Formula, Symmetry, System, Method, Remark, Result, measured
CsNaInBi, R3m, -, HSE06, -, theoretical bandgap 0.71 eV, -
InBi, P4/nmm, "+2.4% biaxial strain in the (110) plane, other dimensions held", HSE06, "doubtful: the k-mesh, or the interpolation on it, may be too coarse", average DOS within approximately ±0.2 eV of the Fermi level 0.125 states/eV per atom, -
Ba2MnO3, P-3m1, -, PBEsol+SOC, -, magnetization M 0.83 μ_B/atom, -
RhCoAl2, P4/mmm, P4/mmm order with 67% unlike pairs, PBEsol, -, volumetric mass density 7.305 g/cm3; ⟨dNN⟩ 2.502 angstrom; cell length a 5.819 angstrom; c 5.795 angstrom, -
Hf3ZrS8, R-3m, +1.2% uniaxial strain along [1-100], HSE06+D3, -, average transverse strain -0.233 %, -
Cs2HfBr5I, I4mm, -2% biaxial strain in the (110) plane, HSE06, doubtful, effective mass of electrons 1.50 mₑ, -
B19 TiPt, -, +1% biaxial strain in the (100) plane, OFR2, -, average DOS within approximately ±0.2 eV of the Fermi level 0.982 states/eV per atom; Fermi-surface average of vF 3.176 10⁵ m/s, -
Cu2Al3, P-3m1, -0.8% biaxial strain in the (10-10) plane, MN15-L, -, average DOS within approximately ±0.2 eV of the Fermi level 0.210 states/eV per atom, -
BaCdMnZn2As2O2, I4mm, on the lattice of BaSrMnZn2As2O2, HSE06, "doubtful: the k-mesh, or the interpolation on it, may be too coarse", max. atomic spin moment ms 4.418 μ_B, -
orthorhombic perovskite SrSnO3, Pnma, -, LDA, -, directionally averaged hole effective mass (harmonic mean) 1.899 mₑ, -
GeWSSe3, Pm, on the lattice of SnWSSe3, LAK, -, average DOS within approximately ±0.2 eV of the Fermi level 0.198 states/eV per atom, -
Hf4Fe4Cu2Rh2AlIn3, Fmm2, -, HSE06, not the ground state, magnetization M 0.69 μ_B/atom, -
GaSCl, P3m1, -, RPA@r²SCAN, -, energy relative to the R3m phase 1.21 meV atom⁻¹, -
Ru, -, -, HSE06, -, volume 13.2 Å3/atom, volume = 13.55 Å³/atom (diffraction)
BiI3-type FeCl3, -, -, TASK, not the ground state, max. atomic spin moment ms 4.131 μ_B, "ordered moment = 4.3 μB (for Fe, 4.2 K, neutron diffraction)"
PuNi3, Pm-3m, -, PBEsol, -, lowest zone-centre optic mode frequency (negative when imaginary) 98.71 cm^-1, -
Sc2PdGa2, P4/mbm, -, LDA, doubtful: it includes the strain energy of another functional's geometry, ΔHf -0.79 eV/atom, -
Cu7Ge, Fm-3m, -, r²SCAN, -, volume 11.9 Å3/atom, -
P2O3, R3m, -, LDA, doubtful: it relaxed to a cell whose proportions differ from the given one's by over 8%, ΔHf -1.66 eV/atom, "P2O3 (monoclinic, P21/m): formation enthalpy = -1.7 eV/atom (298 K)"
Ba4Zr3O10, I4/mmm, at 8 GPa, r²SCAN, -, cell length a 4.137 angstrom; c 29.71 angstrom; volumetric mass density 6.419 g/cm3; ⟨dNN⟩ 2.226 angstrom; shortest Zr–neighbor distance in the first coordination shell 2.069 angstrom; longest Zr–neighbour distance in the first coordination sphere 2.095 angstrom, -
ordered Ge0.5Si0.5C, R3m, at 3 GPa, HSE06, -, average DOS within approximately ±0.2 eV of the Fermi level 0.144 states/eV per atom, -
CaLaPt2Si4, Amm2, on the lattice of CaLaNi2Si4, HSE06, -, average DOS within approximately ±0.2 eV of the Fermi level 0.282 states/eV per atom, -
Ni2CuSe6, C2/m, -, r²SCAN, doubtful: it relaxed to a cell whose proportions differ from the given one's by over 8%; without LO-TO splitting, highest phonon wavenumber at q = 0 (without LO–TO splitting) 273 cm^-1, -
K2InYI6, R3, -, revM06, -, theoretical bandgap 5.00 eV, -